DFT results

formula; space group; functional; cell volume per atom [Å^3/atom]; measured
Ni3La2; Cmce; PBEsol; 18.4; volume = 19.68 Å³/atom (diffraction)